Calculated properties

Cd2CoReO6 in P2_1/c, monoclinic by PBE+U → magnetic moment per atom 0.20 μB per atom
W4Mo in Fmmm, orthorhombic by PET-MAD-S 1.6 (machine-learned potential) → volume 15.9 Å³ per atom
ZnTe (zinc telluride) in P6_422, hexagonal, (0001) in-plane biaxial strain of +1.5% by bond-order (force field) (remark: doubtful: it relaxed to a cell whose proportions differ from the given one's by over 8%) → lowest zone-center optical phonon frequency (negative if imaginary) 40.39 cm-1
AgTe3 in Im-3m, cubic, under uniaxial strain of +0.75% in the [111] direction by PBE → volume 29.1 Å³ per atom [experiment: unstrained AgTe3 (R3m): volume = 28.44 Å³/atom (diffraction)]
rock salt magnesium oxide by PBE → polycrystalline shear modulus in the Voigt-Reuss-Hill approximation 120.0 GPa, Young's modulus E in the Hill approximation 285.1 GPa, elastic stiffness c11 275.1 GPa, elastic stiffness c12 91.09 GPa, elastic stiffness c44 143.3 GPa [experiment: shear modulus = 128 GPa (cubic, polycrystal, 293 K), Young's modulus = 320 GPa (cubic), C11 = 289 GPa (rock-salt), C12 = 99.6 GPa (rocksalt (cubic periclase), single crystal, 300 K, Brillouin light scattering), C44 = 148 GPa (periclase, single crystal, 298 K)]
Cd2SnSiO6 in R3, rhombohedral, constrained to the Mg2SnSiO6 lattice by PBE → theoretical electronic band gap 2.38 eV
Mo4STe7 in Pm, monoclinic by rVV10 → theoretical lowest direct band-gap energy E_dir 0.694 eV
HfNbN2 in P-6m2, hexagonal by SevenNet-0 (machine-learned potential) (remark: without LO-TO splitting) → highest-frequency Γ mode without LO–TO splitting 604 cm-1
GeSiC2 in P3m1 by r2SCAN (remark: without LO-TO splitting) → highest-frequency Γ mode without LO–TO splitting 813 cm-1
Pb3SnO4 in Pm, monoclinic, (001) in-plane biaxial strain of +2% by LDA → volume 18.0 Å³ per atom
InAl3O6 in Cm, monoclinic, constrained to the InGa3O6 lattice by PBEsol → conduction-band effective mass 0.32 m_e
Be3MgS2Te2 in R3m by MACE-MPA-0 (machine-learned potential) → compression modulus 58 GPa
Zn4SeTe3 in R3m by PET-MAD-S 1.6 (machine-learned potential) → compression modulus 50 GPa
Fe5Co2 in Fmmm, orthorhombic, (001) in-plane biaxial strain of +1.2% by PET-OMat-S (machine-learned potential) → strain energy per atom 3.066 meV atom⁻¹, mean in-plane stress (negative in compression) 3.506 GPa
Li2AgCl3 in Immm, orthorhombic, (100) in-plane biaxial strain of +2.4% by PBEsol → lowest zone-center optical phonon frequency (negative if imaginary) 18.41 cm-1, average high-frequency dielectric constant 3.694, n_avg (long-wavelength limit, mean over directions) 1.922
Ru4Rh2CoCuAl8 in Cmmm by SevenNet-l3i5 (machine-learned potential) → heat of formation -0.77 eV atom⁻¹
CoNi2Si6 in P-3m1, trigonal, +2.25% shear deformation between [1-100] and [0001] by rVV10 → N(E) within ~0.2 eV of E_F 0.218 states/eV per atom
VS2 (vanadium disulfide), two-dimensional crystal, uniaxial ΔL/L_0 = +3% along the in-plane direction orthogonal to a shortest lattice vector by r2SCAN (remark: without LO-TO splitting) → highest-frequency Γ mode without LO–TO splitting 432 cm-1
fcc palladium by PBEsol → N(E) within ~0.2 eV of E_F 2.130 states/eV per atom, average v_F 2.939 10⁵ m/s, polycrystalline shear modulus in the Voigt-Reuss-Hill approximation 54.03 GPa, Young's modulus E in the Hill approximation 149.1 GPa, elastic stiffness c11 248.2 GPa, elastic stiffness c12 185.3 GPa [experiment: shear modulus = 50 GPa, Young's modulus = 124 GPa (in tension), C11 = 226.2 GPa (280 K), C12 = 175.2 GPa (280 K)]
TiSnS4 in P-3m1, +2.4% biaxial strain in the (0001) plane by PBE+D3(BJ) (remark: doubtful: the gap is so narrow that the bands may be inverted) → conduction-band effective mass 0.76 m_e
ScCu2InO4 in P2/m, monoclinic, (001) in-plane biaxial strain of -0.5% by revPBE → volume 14.0 Å³ per atom
PtCoOSe in R3m, -3.6% biaxial strain in the (10-10) plane, other dimensions held by PBE → N(E) within ~0.2 eV of E_F 0.396 states/eV per atom, average v_F 3.489 10⁵ m/s, mean in-plane stress (negative in compression) -18.59 GPa
Ta3Mo2CrN6 in P3m1, trigonal by r2SCAN → N(E) within ~0.4 eV of E_F 0.419 states/eV per atom
Mo4S7Se in Pm, monoclinic, (001) in-plane biaxial strain of -3% by PBE+D3(BJ) → volume 16.7 Å³ per atom
Janus SnSSe in P3m1, trigonal, (0001) in-plane biaxial strain of +1.2% by PBE+D3(BJ) (remark: doubtful) → static dielectric constant κ 19.4
NaBiZr2O6 in P4mm, tetragonal by PBEsol → volume 14.2 Å³ per atom
CoNi2TeO6 in R3, rhombohedral by PBE → a-axis length 5.159 Å, c 13.96 Å, ρ_calc 6.191 g/cm^3, mean distance to the closest neighbouring atom 2.007 Å
Ba2Si (dibarium silicide) in Fm-3m, cubic by r2SCAN → polycrystalline Poisson's ratio ν (Hill average) 0.277, longitudinal wave speed c_L in a polycrystal 3.144 km s⁻¹, speed of sound (shear waves, polycrystal) 1.746 km s⁻¹, Debye temperature (elastic) 165.2 K
B4AlNSb4 in R3m, rhombohedral by HSE06 → theoretical electronic band gap 0.00 eV
gamma-dicalcium silicate in Pnma, orthorhombic, (100) in-plane biaxial strain of +2% by rigid-ion Morse (force field) → strain energy per atom 5.480 meV atom⁻¹, mean in-plane stress (negative in compression) 3.128 GPa
Ge2SbAsSe5 in P3m1 by HSE06@PBE → theoretical electronic band gap 0.38 eV
glaserite K3NaS2O8, pressurized to 7.5 GPa by PBE → conduction-band effective mass 0.53 m_e